DFT results

formula  space group  case  theory  remark  electron affinity [eV]  experimental value
MgTiO3  -  (0001) film, about 9 Å thick, with Sn for the outermost Ti  HSE06  -  3.04  -
trigonal InAl2N3  P3m1, no. 156  (11-20) surface plane, slab thickness = 6.5 Å  r²SCAN  -  3.86  -
alpha-germanium selenide  Pnma, no. 62  2D form, 4-layer slab  r²SCAN  -  3.67  GeSe (Pnma): electron affinity 4.27 eV (ionisation energy less the band gap)
WZ indium arsenide  -  (10-10) surface plane, slab thickness = 15.1 Å  r²SCAN  -  4.49  InAs (F-43m): electron affinity 4.9 eV (300 K)
CdSb4  P21/c  (001) surface, 13.6 Å film  PBE  -  4.62  -
orthorhombic Zr2N2O  Pnma, no. 62  (001) surface plane, slab thickness = 16.8 Å  PBEsol  -  4.09  -
rhombohedral MnBi2Se2Te2  R3m, no. 160  2D form, layer number N = 1  LDA  doubtful  4.10  -
zinc blende gallium arsenide  -  (110) surface plane, slab thickness = 8.2 Å  HSE06@PBE  -  3.61  electron affinity 4.07 eV (single crystal, (110) face, photoelectric threshold minus gap)
lanthanum lutetium oxide  -  thin film exposing the (11-20) face, film thickness ~8 Å, plane indexed on the ordered lattice  HSE06@PBE  -  1.13  -
orthorhombic GeZrO4  Cmmm, no. 65  (010) surface plane, slab thickness = 6.7 Å  r²SCAN  -  5.45  -
rhombohedral antimony triiodide  R-3, no. 148  2D form, layer number N = 1  HSE06@PBE  -  3.68  -
Na2O  Fm-3m  (111) surface, 9.6 Å film  PBEsol  -  1.46  -
MgAgAs-type LuAuSn  -  (110) surface plane, slab thickness = 4.7 Å  PBE  -  3.56  -
monoclinic CrPSe4  C2/m, no. 12  2D form, layer number N = 1  rev-vdW-DF2  -  5.30  -
zinc-blende BP  F-43m  (110) surface, 8.0 Å film  HSE06@PBE  -  4.71  -
orthorhombic Cs2Ga2Br3Cl3  Fmm2, no. 42  (110) surface plane, slab thickness = 7.5 Å  HSE06  -  2.54  -